Ba2CrO4 (P2_1/c)
functional: DFT-r2SCAN
elastic shear modulus: 29 GPa
tensile modulus: 75 GPa

MgSn2O5 (Cmcm)
functional: DFT-r2SCAN
elastic shear modulus: 67 GPa
tensile modulus: 175 GPa

Ti3NiO (Cmcm)
functional: DFT-r2SCAN
elastic shear modulus: 93 GPa
tensile modulus: 240 GPa

V5C2 (C2/c)
functional: DFT-r2SCAN
elastic shear modulus: 127 GPa
tensile modulus: 329 GPa

orthorhombic Sb2Se3 (Pnma)
functional: r2SCAN+rVV10
elastic shear modulus: 14 GPa
tensile modulus: 36 GPa

skutterudite NiAs3
functional: DFT-r2SCAN
elastic shear modulus: 57 GPa
tensile modulus: 145 GPa

Co2Ga3 (P-3m1)
functional: DFT-r2SCAN
elastic shear modulus: 76 GPa
tensile modulus: 192 GPa

c-Si
functional: DFT-r2SCAN
elastic shear modulus: 69 GPa
tensile modulus: 166 GPa
observed: shear modulus 64.1 GPa, Young's modulus 179 GPa (diamond cubic, 298 K)

Sc2GeSe (R-3m)
functional: r2SCAN+rVV10
elastic shear modulus: 52 GPa
tensile modulus: 128 GPa

Cu2FeO2(BO3) (P2_1/c)
functional: r2SCAN+U
elastic shear modulus: 63 GPa
tensile modulus: 165 GPa

beta-C3N4
functional: DFT-r2SCAN
elastic shear modulus: 332 GPa
tensile modulus: 792 GPa

Pb3CdSe4 (R-3m)
functional: r2SCAN+rVV10
elastic shear modulus: 24.7 GPa
tensile modulus: 65 GPa

β-NaFeO2-type LiGaSe2
functional: DFT-r2SCAN
elastic shear modulus: 19 GPa
tensile modulus: 50 GPa

ZnTiF6 (Fm-3m)
functional: DFT-r2SCAN
elastic shear modulus: 37 GPa
tensile modulus: 99 GPa

Sc3Mn4Ge4 (Immm)
functional: DFT-r2SCAN
elastic shear modulus: 57 GPa
tensile modulus: 142 GPa

hexagonal MoTe2
functional: r2SCAN+rVV10
elastic shear modulus: 30 GPa
tensile modulus: 71 GPa

Ba2CaRh (Immm)
functional: DFT-r2SCAN
elastic shear modulus: 9 GPa
tensile modulus: 23 GPa

TiTaSb (I4/mmm)
functional: DFT-r2SCAN
elastic shear modulus: 44 GPa
tensile modulus: 117 GPa

A-type Y2O3 (P-3m1)
functional: DFT-r2SCAN
elastic shear modulus: 52 GPa
tensile modulus: 140 GPa
observed: Y2O3 (Ia-3): shear modulus 66.3 GPa (single crystal, 295 K, Brillouin spectroscopy), Young's modulus 173 GPa

Mg2MnF6 (P-31m)
functional: r2SCAN+U
elastic shear modulus: 44 GPa
tensile modulus: 113 GPa

CaLa2Ag4Al7 (Immm)
functional: DFT-r2SCAN
elastic shear modulus: 45.2 GPa
tensile modulus: 113 GPa

Sr3PN (Pm-3m)
functional: r2SCAN+rVV10
elastic shear modulus: 44 GPa
tensile modulus: 105 GPa

sphalerite ZnSe
functional: r2SCAN+rVV10
elastic shear modulus: 30 GPa
tensile modulus: 78 GPa
observed: shear modulus 29.1 GPa, Young's modulus 69 GPa

Ni5CoS8 (F-43m)
functional: DFT-r2SCAN
elastic shear modulus: 49 GPa
tensile modulus: 125 GPa

KY2CuS4 (Cmcm)
functional: DFT-r2SCAN
elastic shear modulus: 35 GPa
tensile modulus: 87 GPa

BaCo2Ge2 (I4/mmm)
functional: DFT-r2SCAN
elastic shear modulus: 36 GPa
tensile modulus: 90 GPa

CrTa2S6 (C2/m)
functional: DFT-r2SCAN
elastic shear modulus: 19 GPa
tensile modulus: 47 GPa

B2 MnZn (Pm-3m)
functional: DFT-r2SCAN
elastic shear modulus: 38 GPa
tensile modulus: 100 GPa

Zr5TiN6 (C2/m)
functional: DFT-r2SCAN
elastic shear modulus: 159 GPa
tensile modulus: 398 GPa

BiNiO3 (P2_1/c)
functional: DFT-r2SCAN
elastic shear modulus: 69 GPa
tensile modulus: 179 GPa

CsLiSO3·2H2O (Cm)
functional: DFT-r2SCAN
elastic shear modulus: 10 GPa
tensile modulus: 27 GPa

ScO(OH) (Pmn2_1)
functional: r2SCAN+rVV10
elastic shear modulus: 83 GPa
tensile modulus: 206 GPa